DFT results

the alpha-dilithium oxide(110) surface (4.9 Å thick layer) was studied in GW (G₀W₀@PBE) (remark: doubtful), where its calculated min. direct gap equals 5.858 eV.

the CsAg3Se2(100) surface (C2/m, monoclinic) (22.8 Å thick layer) was studied in r2SCAN+rVV10, where its calculated min. direct gap equals 0.409 eV.

Within hybrid DFT (HSE06), the Sr2InAs2(100) surface (Cmc2_1, orthorhombic) (8.6 Å thick layer) is found to have a calculated min. direct gap of 0.775 eV.

Within vdW-DF2, the InBNP(010) surface (Cm, monoclinic) (4.5 Å thick layer) is found to have a calculated min. direct gap of 0.243 eV.

Within vdW-DF2, the (11-20) surface of BaCa2Br6 (P-31m) (14.7 Å film) is found to have a calculated min. direct gap of 3.957 eV.

the Pb4S3Se(001) surface (Pmmn, orthorhombic) (16.8 Å thick layer) was studied in DFT-PBEsol, where its calculated min. direct gap equals 0.662 eV.

Within LAK, the anatase titanium(IV) oxide(110) surface (5.3 Å thick layer) is found to have a calculated min. direct gap of 3.358 eV. When bulk TiO2 (anatase, I41/amd) is measured, the smallest direct gap is 3.98 eV (experiment quoted from earlier work).

Within hybrid DFT (HSE06), the scheelite-type lithium scandium tetrafluoride(001) surface (10.0 Å thick layer) is found to have a calculated min. direct gap of 8.512 eV.

Within HISS, InAl4P2As3 (Cm) is found to have a calculated min. direct gap of 2.951 eV and a harmonic average of the effective mass of holes over crystal directions of 0.303 m_e.

Within hybrid DFT (HSE06), a sheet of SnSe (P21/m) (4 layers) (remark: doubtful: the cells may differ in a second way, such as a distortion that only some of them made, so their differences needn't come from the stated change) is found to have a calculated min. direct gap of 1.246 eV and a harmonic average of the effective mass of holes over crystal directions of 0.153 m_e. When bulk SnSe (orthorhombic layered Pmcn, Pnma) is measured, the smallest direct gap is 1.05 eV (300 K, polarised white-light reflection/transmission).

Within r2SCAN+D3(BJ)-ATM, t-hafnium dioxide is found to have a calculated min. direct gap of 5.337 eV. In the lab, HfO2 (phase not stated) shows a smallest direct gap of 5.9 eV.

Within HSEsol, a (001) thin film of sodium monophosphide (NaP) (thickness ≈ 10 Å, Li substituted for the outermost Na) is found to have a calculated min. direct gap of 2.058 eV.

Within hybrid DFT (HSE06), the Mg2ZnO3(110) surface (Cmc2_1, orthorhombic) (9.8 Å thick layer) is found to have a calculated min. direct gap of 4.166 eV.

Within hybrid DFT (HSE06), the Ba2AuP(11-20) surface (R3m, rhombohedral) (9.1 Å thick layer) is found to have a calculated min. direct gap of 0.986 eV.

Within hybrid DFT (HSE06), the (001) surface of Tl2Pd3Se4 (Fmmm) (12.0 Å film) is found to have a calculated min. direct gap of 1.248 eV.

Within HSE12s, a free-standing 2D crystal of diarsenic trioxide (As2O3) (C2, monoclinic) (3 ML) is found to have a calculated min. direct gap of 5.364 eV. As measured, bulk As2O3 (monoclinic, P21/c) has a band gap of 4.0 eV.

Within hybrid DFT (HSE06), CsAuS (Cmcm, orthorhombic) is found to have a calculated min. direct gap of 2.930 eV.

the Al5P2Sb3(100) surface (Imm2, orthorhombic) (6.2 Å thick layer) was studied in DFT (LDA) (remark: doubtful: the gap is so narrow that the bands may be crossed or inverted), where its calculated min. direct gap equals 0.429 eV.

The (11-20) surface of CdS (R3m) (6.2 Å film) was studied in HSEsol, where its calculated min. direct gap equals 2.779 eV. Measurements on bulk CdS (wurtzite, P63mc) find a band gap of 2.45 eV.

Within hybrid DFT (HSE06), the KAuCl2(100) surface (C2/m, monoclinic) (4.1 Å thick layer) is found to have a calculated min. direct gap of 5.417 eV.

YbZn2As2 (P-3m1, trigonal) was studied in HISS (remark: doubtful), where its calculated min. direct gap equals 1.159 eV.

Within hybrid DFT (HSE06), the (010) surface of YNbO4 (P2/c) (16.2 Å film) is found to have a calculated min. direct gap of 4.764 eV. In the lab, bulk YNbO4 (C2/c) shows a band gap of 4.4 eV (transmittance).

the BaBiS2F(100) surface (P4/nmm, tetragonal) (4.2 Å thick layer) was studied in hybrid DFT (HSE06), where its calculated min. direct gap equals 2.223 eV.

Within DFT-PBEsol, the Cs3TaO4(100) surface (I-42m, tetragonal) (15.3 Å thick layer) is found to have a calculated min. direct gap of 2.727 eV.

Within hybrid DFT (HSE06), the (11-20) surface of Sr2AsCl (R-3m) (8.9 Å film) is found to have a calculated min. direct gap of 1.574 eV.

Sr2Ca2SbBiO (I4mm, tetragonal) was studied in hybrid DFT (HSE06), where its calculated min. direct gap equals 1.532 eV and its harmonic average of the effective mass of holes over crystal directions equals 0.261 m_e.

The (100) surface of Sc2Te3 (Fddd) (6.1 Å film) was studied in hybrid DFT (HSE06), where its calculated min. direct gap equals 1.003 eV.

Within HSE06+D3, a free-standing 2D crystal of Lu2CAt2 (P-3m1, trigonal) (3 ML) is found to have a calculated min. direct gap of 1.766 eV.

HfTiPt2Se8 (C2, monoclinic) was studied in rev-vdW-DF2, where its calculated min. direct gap equals 0.624 eV.

the wurtzite magnesium monosulfide(11-20) surface (P6_3mc, hexagonal) (10.1 Å thick layer) was studied in hybrid DFT (HSE06), where its calculated min. direct gap equals 4.513 eV.

A free-standing 2D crystal of TiSn4S8Se2 (C2/m, monoclinic) (2 ML) was studied in HSE06+D3(BJ), where its calculated min. direct gap equals 1.507 eV.

Within HSE12, the CsRbPdSe2(010) surface (Imm2, orthorhombic) (7.6 Å thick layer) is found to have a calculated min. direct gap of 2.482 eV.